DFT results

Calculations on ordered W₀.₂₅Mo₀.₇₅Se₂ in Pmm2 with GFN1-xTB (tight binding) yield a computed band gap of 1.11 eV.
With rSCAN, we obtain for Ni₆InAs in P4/mmm (-1.2% biaxial strain in the (100) plane) (remark: doubtful) a density of states within about 0.2 eV of the Fermi level of 0.577 states/eV per atom.
Calculations on KI₃ in I4/mmm (on the lattice of RbI3) with PBEsol (remark: doubtful) yield a density of states within about 0.2 eV of the Fermi level of 0.688 states/eV per atom.
In experiments on unstrained Fe0.25Co0.25Ni0.25Pd0.25 (alloy, Fm-3m), the saturation moment per atom is 1.458 μB (50 K, isothermal magnetization curve). With MS2, we obtain for FeCoPdNi in Pmmm (on the lattice of FePtPdNi) a magnetic moment of 1.50 μB/atom.
Measurements on unstrained Sr2NiWO6 (tetragonal B-site ordered double perovskite, I4/m) find an ordered moment of 1.9 μB (for Ni, 1.5 K, neutron powder diffraction). With mBJ, we obtain for Sr2NiWO6 in Fm-3m (on the lattice of Ba2NiWO6) a hole mass (harmonic mean over directions) of 0.770 m_e and a largest spin moment on one atom of 1.821 μB.
With PBE, we obtain for FeCu₃Al₂ in Pnma a lattice constant a of 7.048 Å, a lattice constant b of 2.661 Å and a lattice constant c of 16.34 Å.
Calculations on Hf2GeO6 in P-3m1 with PBEsol (remark: doubtful) yield an electron effective mass of 0.84 m_e.
Measurements on ZrN (Fm-3m) find a bulk modulus of 248 GPa. Calculations on cubic ZrN with PBE yield a bulk modulus of 251 GPa.
With rev-vdW-DF2, we obtain for HfTi₃Si₃Ge in Pm (remark: doubtful: it includes the strain energy of another functional's geometry) a formation energy of -0.71 eV/atom.
With PBEsol, we obtain for InAlPAs in Pmm2 a computed smallest direct gap of 1.028 eV.
With PBE+U, we obtain for Li₂Ti₃VO₈ in P6₃mc a volume of 10.7 Å³/atom.
With LDA, we obtain for InSb3Se3Te3 in Cm (remark: doubtful) a density of states within about 0.2 eV of the Fermi level of 0.048 states/eV per atom.
Calculations on TiHf₂O₆ in C222 with PBEsol yield an elastic Debye temperature of 177.3 K.
Calculations on Ga₂AlP₃ in P3m1 (+2.4% shear strain between [11-20] and [1-100]) with PET-OMAD-S (machine-learned potential) yield an energy relative to the unstrained cell of 1.794 meV/atom and a shear stress of 1.173 GPa.
Calculations on Hf₂TiVN₄ in P4mm with r²SCAN yield a formation energy of -1.77 eV/atom.
With PBEsol, we obtain for Ga₃PAsSb in P3m1 (+1.5% biaxial strain in the (0001) plane) a density of states within about 0.2 eV of the Fermi level of 0.035 states/eV per atom, an energy relative to the unstrained cell of 4.397 meV/atom and a mean in-plane stress, positive in tension of 2.054 GPa.